{"formula": "CdGa2O4", "sg": "P-42m", "case": "ε_biax = +1.2% in the (001) plane", "xc": "r²SCAN0", "calculated band gap [eV]": 4.13, "experimental value": "unstrained CdGa2O4 (Fd-3m): band gap 3.5 eV (powder, diffuse reflectance)"}
{"formula": "Zr3HfCN3", "sg": "Amm2", "xc": "hybrid DFT (HSE06)", "remark": "doubtful: it includes the strain energy of another functional's geometry", "formation energy [eV/atom]": -1.67}
{"formula": "Zr4Ta4SiGe3", "sg": "I4mm", "xc": "r²SCAN+rVV10", "density of states within about 0.4 eV of the Fermi level [states/eV per atom]": 0.417}
{"formula": "Mg3TeS2", "sg": "Cmc21", "xc": "DFT (r2SCAN)", "volume [Å³/atom]": 25.8}
{"formula": "IrW3O8", "sg": "Immm", "xc": "DFT (r2SCAN)", "density of states within about 0.4 eV of the Fermi level [states/eV per atom]": 0.451}
{"formula": "ordered CsBa0.75Sr0.25As0.5Sb0.5", "sg": "Fmm2", "xc": "PET-OMAD-S+D3(BJ) (machine-learned potential)", "transverse speed of sound in a polycrystal [km/s]": 1.118, "elastic Debye temperature [K]": 106.7}
{"formula": "Na3InP2", "sg": "Ibam", "case": "ε_biax = -1% in the (001) plane", "xc": "DFT (PBEsol)", "volume [Å³/atom]": 24.1, "experimental value": "unstrained Na3InP2 (P21/c): volume 22.15 Å³/atom (diffraction)"}
{"formula": "Pb2SiS4", "sg": "P2_1/m", "xc": "DFT (PBEsol)", "lowest optical phonon at the zone centre (negative if imaginary) [cm⁻¹]": -61.24, "mean electronic relative permittivity": 9.128, "long-wavelength refractive index (mean over directions)": 3.021}